When Zr2SnBaO6 (P4/mmm, #123) is calculated with PBE, the calculated density is 5.966 g cm⁻³, the average nearest-neighbor distance is 2.269 Å, the length of lattice vector a is 4.207 Å, the unit-cell parameter c is 8.406 Å and the mean Ba-site bond distance (CN = 12) is 2.984 Å.
When BaSrF4 (P4/mmm) is calculated with PBE, the length of lattice vector a is 4.270 Å, the unit-cell parameter c is 6.087 Å, the calculated density is 4.503 g cm⁻³ and the average nearest-neighbor distance is 2.592 Å.
We ran LDA on GeF2 (Pnma) and found that its CBM effective mass is 1.01 m_e.
We ran PET-OMAD-S (machine-learned potential) on In6S7 (P2_1/m, #11) and found that its volume per atom is 22.6 A^3/atom. In the lab, it shows a volume of 22.86 Å³/atom (diffraction).